Simulation summary

We ran r²SCAN on RbNaS [P4/nmm, #129] and found that its shear modulus is 13 GPa and its Young modulus is 33 GPa.
When NbNiSi [Pnma, #62] is calculated with r²SCAN, the shear modulus is 104 GPa and the Young modulus is 270 GPa.
When BaAu2SnS4 [C2221, #20] is calculated with r²SCAN, the shear modulus is 13 GPa and the Young modulus is 36 GPa.
When Co13Ir2 [P-1, #2] is calculated with r²SCAN, the shear modulus is 107 GPa and the Young modulus is 274 GPa.
We ran r²SCAN+rVV10 on ZrOsH3 [Cmcm, #63] and found that its shear modulus is 75 GPa and its Young modulus is 196 GPa.
When Pd5Si [C2/m, #12] is calculated with PBEsol, the shear modulus is 55 GPa and the Young modulus is 151 GPa.
When Sr2Au2Bi [Cmmm, #65] is calculated with r²SCAN+rVV10, the shear modulus is 23 GPa and the Young modulus is 60 GPa.
When CaCoOTe [P63mc] is calculated with r²SCAN+rVV10, the shear modulus is 27 GPa and the Young modulus is 71 GPa.
When Mg3PdCu [Cmcm] is calculated with r²SCAN, the shear modulus is 34 GPa and the Young modulus is 88 GPa.
When CaLaFeSnO6 [Pc, #7] is calculated with r²SCAN+U, the shear modulus is 81 GPa and the Young modulus is 211 GPa.
We ran r²SCAN on NdMnO4 [I41/amd, #141] and found that its shear modulus is 40 GPa and its Young modulus is 110 GPa.
We ran r²SCAN on L12 vanadium trialuminide [Pm-3m, #221] and found that its shear modulus is 71 GPa and its Young modulus is 174 GPa.
When Mn3Ni12Sb [Im-3m, #229] is calculated with r²SCAN, the shear modulus is 91 GPa and the Young modulus is 235 GPa.
We ran PBEsol on Ni6PtSb [Fm-3m] and found that its shear modulus is 82 GPa and its Young modulus is 219 GPa.
When hexagonal tantalum diboride is calculated with LDA, the shear modulus is 221 GPa and the Young modulus is 544 GPa. When it is measured, the shear modulus is 228 GPa (powder) and the Young's modulus is 551 GPa (powder).
We ran r²SCAN on Y5Hf3N8 [R-3m, #166] and found that its shear modulus is 155 GPa and its Young modulus is 374 GPa.
When Hf3Zn2Ga10Al [C2] is calculated with r²SCAN+rVV10, the shear modulus is 60 GPa and the Young modulus is 151 GPa.
We ran r²SCAN on YTa3O9 [P21] and found that its shear modulus is 89 GPa and its Young modulus is 223 GPa.
We ran r²SCAN on Sr5InAl5 [P-6m2, #187] and found that its shear modulus is 22 GPa and its Young modulus is 55 GPa.
We ran r²SCAN on SrCaLa8Si6O26 [P3] and found that its shear modulus is 55 GPa and its Young modulus is 144 GPa.
We ran r²SCAN on Ba4Nb2WO12 [R-3m, #166] and found that its shear modulus is 57 GPa and its Young modulus is 146 GPa.
We ran r²SCAN on SrCd [Pm-3m] and found that its shear modulus is 17 GPa and its Young modulus is 41 GPa.
We ran r²SCAN on Cs2(NO2)(NO3) [Ima2, #46] and found that its shear modulus is 8 GPa and its Young modulus is 22 GPa.
When NiBeP [F-43m] is calculated with r²SCAN, the shear modulus is 23 GPa and the Young modulus is 65 GPa.